MS2 run on fluorite zirconium oxide finished: volume = 11 Å^3/atom; vs lab value: volume 11.34 Å³/atom (diffraction)
optB88-vdW run on GdRh2Si2 (I4/mmm) finished: unit-cell edge length a = 4.079 Å, cell parameter along the c axis = 10.041 Å; vs lab value: a = 4.042, c = 9.986 Å (ThCr2Si2-type tetragonal, powder X-ray diffraction)
revPBE run on VCl3 (R-3) (remark: it relaxed far from the starting structure) finished: V spin moment = 1.79 μ_B
r2SCANh run on chalcopyrite magnesium silicon phosphide finished: computed smallest valence-to-conduction band separation at the same k-point = 2.08 eV; vs lab value: band gap 2.34 eV (chalcopyrite, UV-vis-NIR transmittance)